1. PdPo2 in P-3m1, wavelength: 633, thickness: 10: PBE, from the optical spectrum free-carrier plasma energy 5.57 eV
2. SrPdIn in Pnma: r2SCAN, from the optical spectrum free-carrier plasma energy 3.82 eV
3. Na11Ni4Ga2Al in P-4m2, wavelength: 555, thickness: 10: r2SCAN+rVV10, from the optical spectrum free-carrier plasma energy 4.01 eV
4. Ag3O in P-31m: r2SCAN+rVV10, from the optical spectrum free-carrier plasma energy 1.92 eV
5. RbCu2S2 in Pnnm: r2SCAN, from the optical spectrum free-carrier plasma energy 3.00 eV
6. ThIrP in P-6m2, wavelength: 633, thickness: 10: PBEsol, from the optical spectrum free-carrier plasma energy 3.43 eV
7. MgPtPb in F-43m: r2SCAN+rVV10, from the optical spectrum free-carrier plasma energy 6.83 eV
8. Sr3Cu3Zn in R3m: r2SCAN, from the optical spectrum free-carrier plasma energy 4.05 eV
9. CaNiZn2 in Cmcm: r2SCAN, from the optical spectrum free-carrier plasma energy 4.84 eV
10. CaPdPb in P-62m: r2SCAN, from the optical spectrum free-carrier plasma energy 3.69 eV
11. ThAl2C2 in P-3m1: r2SCAN, from the optical spectrum free-carrier plasma energy 3.44 eV
12. Zr3Bi2Sb in Cmcm: r2SCAN+rVV10, from the optical spectrum free-carrier plasma energy 2.33 eV
13. KBaGe3Te in Cmcm, wavelength: 633, thickness: 10: r2SCAN+rVV10, from the optical spectrum free-carrier plasma energy 4.09 eV
14. TaNbCCl2 in R3m: r2SCAN+rVV10, from the optical spectrum free-carrier plasma energy 2.64 eV
15. ScTi3N4 in Pm-3m: r2SCAN, from the optical spectrum free-carrier plasma energy 6.79 eV [observed: Ti0.75Sc0.25N (alloy, Fm-3m): plasma energy = 6.7 eV (film, spectroscopic ellipsometry)]
16. Li4Bi2Te in I4/mmm: r2SCAN, from the optical spectrum free-carrier plasma energy 5.03 eV